DFT results

We ran DFT (PBE) on Al3GaIn2N6 (P31m) and found that its atomic volume is 12.5 Å³/atom.
We ran DFT (PBE) on Sn2HfBa3O9 (P-3m1) (remark: doubtful: it includes the strain energy of another functional's geometry) and found that its formation enthalpy is -2.58 eV per atom.
We ran r2SCAN+D3(BJ) on ordered W0.5Mo0.5S0.75Se1.25 (Cm) (+2% isotropic strain within the (100) plane) and found that its directionally averaged hole effective mass (harmonic mean) is 0.736 m0, its strain-induced change in total energy is 11.71 meV/atom and its direction-averaged in-plane stress σip (positive for tension) is 4.783 GPa.
When GaAgOS (P3m1) is calculated with DFT (PBEsol), the length of lattice vector a is 3.350 Å, the lattice constant c is 6.692 Å, the mass density is 5.761 g/cc, the mean NN distance is 2.147 Å, the min. Ag–1NN distance is 2.322 Å and the distance from Ag to its farthest first-shell neighbor is 2.487 Å.
We ran SevenNet-l3i5 (machine-learned potential) on Mn4N (Pm-3m) and found that its longitudinal wave velocity of the polycrystalline aggregate is 6.297 km/s, its aggregate shear-wave velocity VS is 3.441 km/s and its elastic-constant Debye temperature TD is 521.9 K.
When In3SbAs2 (P3m1) is calculated with DFT (PBEsol), the atomic volume is 30.3 Å³/atom.
When Ru2NbMo (I4/mmm) (+3.6% shear deformation between [001] and [110]) is calculated with r2SCAN meta-GGA, the DOS within ~0.2 eV of EF is 1.178 states/eV per atom, the average vF is 4.404 10⁵ m/s, the strain-induced change in total energy is 6.228 meV/atom and the shear stress τ is 3.606 GPa.
We ran r2SCAN meta-GGA on ordered PbSn4Se2.5Te2.5 (Cm) and found that its formation enthalpy is -0.38 eV per atom.
We ran MACE-MPA-0 (machine-learned potential) on ZrCoBi (F-43m) (-0.5% uniaxial strain along [001]) and found that its minimum optical phonon frequency ω_min at the Γ point (imaginary modes negative) is 182.0 cm⁻¹.
We ran PET-OMat-S (machine-learned potential) on AgRbCl2 (P4/mmm) and found that its VRH shear modulus G is 8.97 GPa, its aggregate Young's modulus Y (VRH) is 23.88 GPa, its C11 is 34.17 GPa, its C12 is 22.95 GPa, its C13 is 12.82 GPa and its C33 is 46.87 GPa.
When NdNi6Cu3Zn2 (P63/mmc) is calculated with DFT (PBE), the atomic volume is 13.5 Å³/atom.
We ran DFT (PBE) on GaInO3 (R-3) and found that its calculated Eg^dir is 1.677 eV. As measured, GaInO3 (β-Ga2O3 type, C2/m) has a band gap of 3.3 eV (approximate).
We ran PET-MAD-S 1.6 (machine-learned potential) on Ag6CSe (P-6m2) (remark: without LO-TO splitting) and found that its top zone-centre optical mode is 511 cm⁻¹.
We ran MS2 on MoGeSi (P4/mmm) (+1.5% isotropic strain within the (001) plane) and found that its DOS within ~0.2 eV of EF is 0.096 states/eV per atom.
We ran r2SCAN meta-GGA on Bi2Sn2Ni3 (C2/m) (+4.5% isotropic strain within the (001) plane) and found that its length of lattice vector a is 13.05 Å and its unit-cell edge length b is 4.288 Å.
When LiSbSe2 (Cm) is calculated with DFT-LDA, the formation enthalpy is -0.64 eV per atom.
When FeBiO3 (P4mm) (cell parameters taken from BiRuO3) is calculated with DFT (PBEsol), the DOS within ~0.2 eV of EF is 0.591 states/eV per atom, the degree of spin polarisation around EF is -56.23 % and the highest spin magnetic moment among all atomic sites is 3.007 μB. As measured, unstrained FeBiO3 (rhombohedrally distorted perovskite, R3c) has an ordered moment of 4.11 μB (single crystal, for Fe).
When Cd2As3I (C2/c) is calculated with PBE+D3(BJ), the average electron effective mass is 0.25 m0.
When ordered Sn0.25Si0.25Ge0.5 (P3m1) (P3m1 chemical order, 75% hetero-pairs) is calculated with DFT (PBEsol), the mass density is 4.887 g/cc and the mean NN distance is 2.496 Å.
When ordered Cd0.5Zn0.5O (R3m) is calculated with MACE-MPA-0 (machine-learned potential), the formation enthalpy is -1.31 eV per atom.
When Na3BrI2 (P-3m1) (+1% biaxial strain in the (0001) plane) is calculated with DFT (PBE), the minimum optical phonon frequency ω_min at the Γ point (imaginary modes negative) is 42.58 cm⁻¹ and the mean high-frequency relative permittivity is 3.178.
When ordered GaP0.6As0.4 (R3m) (uniaxial strain ∥ [0001]: +1%, transverse dimensions constant) is calculated with DFT (PBEsol), the mean NN distance is 2.387 Å, the min. P–1NN distance is 2.368 Å and the distance from P to its farthest first-shell neighbor is 2.385 Å.
We ran PET-OMat-S (machine-learned potential) on Hf3Sn4GeN8 (Pm) (+0.5% isotropic strain within the (100) plane) and found that its strain-induced change in total energy is 0.308 meV/atom and its direction-averaged in-plane stress σip (positive for tension) is 0.577 GPa.
When ordered Sn0.4Si0.6 (C2/m) is calculated with r2SCAN meta-GGA, the min. Sn–1NN distance is 2.575 Å and the distance from Sn to its farthest first-shell neighbor is 2.798 Å.